Calculated properties

formula & space group & system & theory & remark & result & lab value \\
\hline
ordered Cd$_{0.5}$Zn$_{0.5}$Se & R3m & +4.5% biaxial strain parallel to (0001), zero out-of-plane strain & PBE+D3(BJ) & doubtful: it includes the strain energy of another functional's geometry & energy relative to the unstrained cell 31.42 meV/atom & - \\
4H-Cu & P63/mmc & - & r2SCAN & - & volume 11.4 Å³ per atom & Cu (Fm-3m): volume = 11.79 Å³/atom (293 K, diffraction) \\
AlGdO$_{3}$ & R-3c & uniaxial strain ∥ [1-100]: +3% & PBE & - & largest spin moment on one atom 6.780 μB & unstrained AlGdO3 (Pnma): ordered moment = 6.1 μB (for Gd, below 0.83 of the Néel temperature, neutron diffraction) \\
H$_{2}$Tb & Fm-3m & - & PBEsol & not the ground state; doubtful: the cells may differ in a second way, such as a distortion that only some of them made, so their differences needn't come from the stated change & density of states within about 0.2 eV of the Fermi level 3.266 states/eV per atom & - \\
CGe$_{2}$O$_{2}$ & I-4m2 & (001) plane strained biaxially by -2% & LDA & - & energy relative to the unstrained cell 9.170 meV/atom; mean in-plane stress, positive in tension -6.555 GPa & - \\
O$_{4}$SiZr & P2$_{1}$/m & - & PBEsol & - & energy of formation -3.06 eV per atom & O4SiZr (I41/amd): formation enthalpy = -2034 kJ/mol \\
C$_{3}$GeSi$_{3}$Sn & Cm & uniaxial strain ∥ [100]: +2% & PBEsol & - & energy relative to the unstrained cell 4.298 meV/atom; uniaxial stress, positive in tension 5.026 GPa & - \\
FeGa$_{2}$Te$_{4}$ & P-42m & - & PBEsol & not the ground state & lattice constant a 5.851 Å; lattice constant c 5.954 Å; density 5.749 g/cm³; mean distance to the nearest neighbour 2.581 Å; shortest distance from Fe to its first shell of neighbours 2.556 Å; longest distance from Fe to its first shell of neighbours 2.556 Å & - \\
N$_{2}$SnZn & F-43m & - & PET-OMAD-S (machine-learned potential) & - & volume 13.5 Å³ per atom & - \\
AsClMg$_{2}$ & P3m1 & (0001) plane strained biaxially by +2.4% & PBE+D3(BJ) & - & energy relative to the unstrained cell 8.896 meV/atom; mean in-plane stress, positive in tension 2.501 GPa & - \\
Ba$_{2}$FeO$_{6}$Ta & P4/mmm & - & LDA & not the ground state & net moment 0.39 μB per atom & - \\
ordered In$_{0.5}$Al$_{0.5}$Te & R-3m & - & PBE & - & energy of formation -0.30 eV per atom & - \\
AgAu$_{2}$Co & C2/m & - & PBEsol & - & lattice constant a 9.128 Å; lattice constant b 2.769 Å; lattice constant c 4.987 Å; density 15.04 g/cm³; mean distance to the nearest neighbour 2.699 Å; β of the conventional cell 100.7 ° & - \\
Ca$_{3}$FeO$_{9}$Ta$_{2}$ & C2 & - & PBE+U & - & largest spin moment on one atom 3.730 μB & - \\
AgGeKS$_{3}$ & P2$_{1}$ & - & PBE & - & mean electron mass 0.42 electron masses & - \\
zincblende InSb & - & - & LDA & - & volume 33.7 Å³ per atom & volume = 34.12 Å³/atom (diffraction) \\